Computed values

Hf5NbIn2 [C2/m] | r2SCAN+rVV10+SOC | D(E) averaged from about 0.4 eV below to about 0.4 eV above EF: 0.818 states/eV per atom
tetragonal TiAuGa2 [P4/mmm] | r²SCAN | D(E) averaged from about 0.4 eV below to about 0.4 eV above EF: 0.451 states/eV per atom
monoclinic Ba6NO3F2 [C2/m], La(Ba) (site 2 of 2), 1 out of 18 | PBEsol | D(E) averaged from about 0.4 eV below to about 0.4 eV above EF: 0.227 states/eV per atom
hexagonal Sc5Si3 [P6_3/mcm], neutral v(Sc) (8-fold site), 32 atoms per supercell | MS2 | D(E) averaged from about 0.4 eV below to about 0.4 eV above EF: 0.541 states/eV per atom
Mg9In2Sn [P4/mmm], neutral Mg vacancy (site 4 of 4), 24-atom cell | LDA | D(E) averaged from about 0.4 eV below to about 0.4 eV above EF: 0.407 states/eV per atom
monoclinic Au3Ag2In3 [C2/m] | HSE06 | D(E) averaged from about 0.4 eV below to about 0.4 eV above EF: 0.263 states/eV per atom
UNi4Zn [F-43m] | HSEsol | D(E) averaged from about 0.4 eV below to about 0.4 eV above EF: 0.664 states/eV per atom
hexagonal NbFeB4 [P6/mmm] | PBEsol | D(E) averaged from about 0.4 eV below to about 0.4 eV above EF: 0.391 states/eV per atom
SnSi7C2Ge6 [Imm2], neutral Sn-on-Si antisite (next to 2 C and 2 Ge), 32-atom cell | GFN1-xTB (tight binding) | D(E) averaged from about 0.4 eV below to about 0.4 eV above EF: 0.316 states/eV per atom
orthorhombic CoNi3B2 [Fmm2] | r²SCAN | D(E) averaged from about 0.4 eV below to about 0.4 eV above EF: 0.686 states/eV per atom | spin polarization near EF: -28.80 % | largest atomic spin magnetic moment: 1.309 μ_B
hexagonal MnCoGe [P6_3/mmc] | r²SCAN | D(E) averaged from about 0.4 eV below to about 0.4 eV above EF: 0.536 states/eV per atom | spin polarization near EF: -13.27 % | largest atomic spin magnetic moment: 3.413 μ_B; vs measured: ordered moment = 2.4 μB (hexagonal Ni2In-type, for Mn, NMR)
monoclinic NiAg5Cu6Sn4 [Pm], neutral Ag(Cu) (next to 2 Ag, 4 Cu, 2 Ni and 4 Sn), 32 atoms per supercell | HSE06 | D(E) averaged from about 0.4 eV below to about 0.4 eV above EF: 0.240 states/eV per atom
Ti3AlC2 [P63/mmc], Ge substituting for C, 1 in 16 | r²SCAN | D(E) averaged from about 0.4 eV below to about 0.4 eV above EF: 0.312 states/eV per atom
hexagonal ordered Sc5Sb1.5As1.5 [P-62m] | HSE12s | D(E) averaged from about 0.4 eV below to about 0.4 eV above EF: 0.616 states/eV per atom
B2 PdIn, Mo(Pd), 1 out of 16 | MS0 | D(E) averaged from about 0.4 eV below to about 0.4 eV above EF: 0.340 states/eV per atom
tetragonal Zr2VAuN [P4/mmm] | PBEsol | D(E) averaged from about 0.4 eV below to about 0.4 eV above EF: 0.746 states/eV per atom | modulus of rigidity (Hill average): 81.75 GPa | VRH-averaged elastic modulus E: 214.6 GPa | elastic stiffness constant C11: 325.9 GPa | elastic stiffness constant C12: 99.63 GPa | elastic stiffness constant C13: 120.9 GPa